Simulation summary

## ScZr4N5 [I4/m]
r2SCAN results
volume: 11.9 Å³ per atom

## double perovskite LiBa2ReO6 [Fm-3m]
r2SCAN, with faces that a learned potential relaxed and DFT didn't results
formation energy of a 5 nm particle, from slabs that a learned potential relaxed and DFT didn't: -2.504 eV per atom

## TiO(SO<sub>4</sub>) (titanyl sulfate) [P2<sub>1</sub>2<sub>1</sub>2<sub>1</sub>, orthorhombic]
r2SCAN results
volume: 13.2 Å³ per atom
measured: TiO(SO4) (Pnma): volume 12.95 Å³/atom (298 K, diffraction)

## BiScSe3 [P21/m]
HSE06 results
calculated least direct gap: 1.76 eV
calculated band gap with spin-orbit coupling: 0.94 eV
density: 5.67 g/cm³
energy above competing phases: 20 meV/atom

## Y<sub>2</sub>SnSb [Cmcm, orthorhombic]
r2SCAN+rVV10 results
net moment: 0.00 μB per atom

## LuY<sub>15</sub>Mo<sub>16</sub>O<sub>48</sub> [Cm, monoclinic]
r2SCAN+U results
volume: 12.3 Å³ per atom

## Fe5Co3 [Im-3m]
OFR2 results
energy of formation: -0.10 eV per atom

## ZrPd<sub>8</sub> [I4/mmm, tetragonal]
r2SCAN results
density: 11.27 g/cm³
energy above competing phases: -20 meV/atom
cohesive energy: 4.71 eV/atom
states at Fermi level: 0.83 per eV per atom

## Zn<sub>4</sub>Fe<sub>4</sub>ScRh<sub>3</sub>O<sub>16</sub> [C2/m, monoclinic]
HSE06 results
density: 5.95 g/cm³
energy above competing phases: 4 meV/atom

## PbGeS<sub>2</sub> [Pmc2<sub>1</sub>, orthorhombic]
r2SCAN+rVV10 results
volume: 23.2 Å³ per atom

## HgInGaS<sub>4</sub>(100) [I-4, tetragonal]
r2SCAN results
surface energy: 0.45 J/m²

## CaRhAu(121) [Imma, orthorhombic]
r2SCAN results
surface energy: 1.18 J/m²

## Cu<sub>6</sub>Zn<sub>3</sub>Sn<sub>3</sub>Se<sub>4</sub>S<sub>8</sub> [Cm, monoclinic], substitutional Ru impurity at the Cu site
r2SCAN, against HSE06's band edges results
defect's donor level, below the conduction-band bottom: 0.32 eV
defect's deepest level, from the nearer band edge: 0.32 eV
peak of the defect's emission: 0.51 eV
defect's classical barrier to capture: 0.75 eV

## K<sub>2</sub>CdTe<sub>2</sub> [Ibam, orthorhombic]
DD-r2SCANH with spin-orbit coupling results
excess of the least direct gap over the band gap by DD-r2SCANH: 0.00 eV

## TiSnSe3 [Pnma], Ga on Ti's site
a hydrogen-like model (on r2SCAN's band mass) results
remark: a hydrogen-like estimate
defect's deepest level, from the nearer band edge: 0.00 eV
Ga's acceptor level above the valence-band top: 0.00 eV

## Sc<sub>2</sub>SiTe [R-3m, rhombohedral]
PBEsol results
volume: 22.1 Å³ per atom